Simulation summary

| compound | space group | method | atomic volume [Å3/atom] | expt. |
|---|---|---|---|---|
| Sr₂UNiO₆ | Fm-3m, no. 225 | PET-OMat-S (machine-learned potential) | 14.1 | - |
| ordered Ba₀.₅Ca₀.₅O | P4/mmm, no. 123 | SevenNet-0 (machine-learned potential) | 18.7 | - |
| ZrZnGa₂ | P4/mmm, no. 123 | r²SCAN-L | 16.6 | - |
| SrZrPdTe3 | P21/m | DFT (r2SCAN) | 28.3 | - |
| CoGe2 | C2/m | PET-OMat-S (machine-learned potential) | 14.8 | - |
| Mn₂Fe₄PdPtCo₄ | C2/m, no. 12 | DFT (PBEsol) | 12.1 | - |
| K2MgSnTe4 | I-42m | SevenNet-l3i5 (machine-learned potential) | 35.6 | - |
| GeTe | C2/m, no. 12 | r²SCAN+D3(BJ) | 31.3 | GeTe (Fm-3m): volume 27.27 Å³/atom (diffraction) |
| BaMg₆AgAu₃ | Amm2, no. 38 | PET-OMAD-S (machine-learned potential) | 21.5 | - |
| ScIn₂N₃ | Immm, no. 71 | hybrid DFT (HSE06) | 12.1 | - |
| TiNi₂Si₂ | P4/nmm, no. 129 | DFT (r2SCAN) | 12.7 | - |
| ordered Ba₂Mg₀.₅Zn₀.₅Bi₂ | I222, no. 23 | hybrid DFT (HSE06) | 38.7 | - |
| BaCa₂Ag₃O₆ | C2/m, no. 12 | DFT (r2SCAN) | 14.6 | - |
| Rb₂NiCl₅ | I4mm, no. 107 | DFT (PBEsol) | 28.4 | - |
| Ag₃Cu₄ | I4/mmm, no. 139 | DFT (PBEsol) | 13.6 | - |
| SrGa₆ | P4/nbm, no. 125 | DFT (PBEsol) | 20.3 | - |
| Mg₃S₂Se | Cm, no. 8 | PET-MAD-S 1.6 (machine-learned potential) | 23.9 | - |
| MgZnBiSbN₄ | Pc, no. 7 | DFT (PBEsol) | 14.8 | - |
| Nb₃Ag | Fm-3m, no. 225 | WC | 17.4 | - |
| Sr2CrN3 | P-1 | r²SCAN+rVV10 | 15.4 | volume 15.60 Å³/atom (173 K, diffraction) |
| ScNi₂B₂C | I4/mmm, no. 139 | r²SCAN+rVV10 | 9.9 | - |
| RhCo3Pt2 | P-3m1 | DFT (PBEsol) | 12.8 | - |
| TlCuBiCl₆ | C2, no. 5 | DFT (PBEsol) | 29.5 | - |
| VNi | Pmma, no. 51 | DFT (r2SCAN) | 11.7 | - |
| YPtAu₂ | I4/mmm, no. 139 | DFT (PBEsol) | 18.2 | - |
| Pd2OCl2 | I41/amd | hybrid DFT (HSE06) | 20.2 | - |
| Cs₂RuF₂Br₄ | I4/mmm, no. 139 | hybrid DFT (HSE06) | 34.2 | - |
| TiFe2Zn20 | Fd-3m | hybrid DFT (HSE06) | 14.3 | - |
| NbMoAs₃ | Cm, no. 8 | PET-OMAD-S (machine-learned potential) | 17.7 | - |
| MgPt5Pd2 | I4/mmm | DFT (r2SCAN) | 15.1 | - |
| LaYbSeS₂ | Cmc2₁, no. 36 | DFT (r2SCAN) | 24.7 | - |
| Rh | R-3m, no. 166 | MEAM (force field) | 13.7 | Rh (Fm-3m): volume 13.75 Å³/atom (diffraction) |